Crystal & Symmetry & System & Method & Remark & Result & measured \\
\hline
Cs5HBr3F & Cm & - & PBEsol & without LO-TO splitting & maximum zone-center phonon frequency (no LO-TO splitting) 513 cm⁻¹ & - \\
Sc2Co3Pt & R-3m & - & r²SCAN & without LO-TO splitting & maximum zone-center phonon frequency (no LO-TO splitting) 322 cm⁻¹ & - \\
TlHPbF6 & P1 & - & SevenNet-0 (machine-learned potential) & - & K0 17 GPa & - \\
MgSnF6 & Fm-3m & - & LC-ωPBE & - & theoretical smallest direct gap 13.48 eV & - \\
B11 TiAg & P4/nmm & - & MACE-MPA-0 (machine-learned potential) & without LO-TO splitting & maximum zone-center phonon frequency (no LO-TO splitting) 281 cm⁻¹ & - \\
K3AuO2 & Ibam & - & revM11 & - & theoretical smallest direct gap 8.327 eV & - \\
PdTl2F6 & Fm-3m & uniaxial [110] strain of -1.5% & HSE06 & - & theoretical electronic band gap 3.03 eV & - \\
KLaSi2O6 & Fm-3m & - & HSE06 & - & theoretical smallest direct gap 4.836 eV & - \\
LaOH & F-43m & - & SevenNet-0 (machine-learned potential) & - & volume per atom 15.1 Å³/atom & - \\
Na3H2F & P-3m1 & - & r²SCAN & - & enthalpy of formation -1.17 eV atom⁻¹ & - \\
ZrIrRhIn & I-4m2 & - & MACE-MPA-0 (machine-learned potential) & - & K0 186 GPa & - \\
MgGeP2O8 & C2/m & - & PBEsol & doubtful & directional harmonic mean hole mass ⟨1/mh*⟩⁻¹ 1.823 m_0 & - \\
AlGa3Sb3P & R3m & - & PET-OMat-S (machine-learned potential) & - & longitudinal sound speed in the polycrystalline material 4.390 km/s; polycrystalline shear wave velocity 2.545 km/s; Debye temperature ΘD from the average sound velocity 278.2 K & - \\
InAsS4 & I-4 & - & PBEsol & without LO-TO splitting & maximum zone-center phonon frequency (no LO-TO splitting) 401 cm⁻¹ & - \\
BaPdZn2Si & I4mm & - & r²SCAN & - & a 4.403 Å; c lattice constant 10.64 Å; density 6.481 g/cm^3; average nearest-neighbor distance 2.696 Å; shortest Zn–X distance (X in the first shell) 2.559 Å; first-shell Zn bond distance (max.) 2.666 Å & - \\
Ga2Al3P3As2 & Imm2 & - & PBEsol & - & longitudinal sound speed in the polycrystalline material 6.223 km/s; polycrystalline shear wave velocity 3.538 km/s; Debye temperature ΘD from the average sound velocity 422.8 K & - \\
IrPb & P6_3/mmc & - & rev-vdW-DF2 & - & volume per atom 22.1 Å³/atom & volume 19.21 Å³/atom (diffraction) \\
AgRhS2 & P-3m1 & cell parameters taken from NaRhS2 & r2SCAN+D3(BJ)-ATM & doubtful & mean clamped-ion dielectric constant 19.08; direction-averaged n(0) 4.368 & - \\
MoAl & Cm & - & PBEsol & - & theoretical electronic band gap 0.00 eV & - \\
CaVZnF6 & P312 & (0001) biaxial strain, ε = +1.2% & LDA+U & - & theoretical electronic band gap 1.70 eV & - \\
Nb3As & Pm-3n & - & r²SCAN & - & enthalpy of formation -0.44 eV atom⁻¹ & - \\
KAuSeS & Pmc2_1 & - & SevenNet-0 (machine-learned potential) & - & polycrystalline shear wave velocity 1.074 km/s; Debye temperature ΘD from the average sound velocity 118.7 K & - \\
PtZnGa & P-62m & - & PBEsol & - & minimum optical phonon frequency ω_min at the Γ point (imaginary modes negative) 78.99 cm⁻¹; e-ph resistivity at 300 K (I ∥ ab) 14.81 μΩ-cm; 300 K lattice-scattering resistivity along c 31.96 μΩ-cm; EPC constant λ 0.452; electron mean free path λ (300 K) 9.321 nm & - \\
Sn2Ge3SeTe4 & Imm2 & - & HSE06 & - & theoretical electronic band gap 0.20 eV & - \\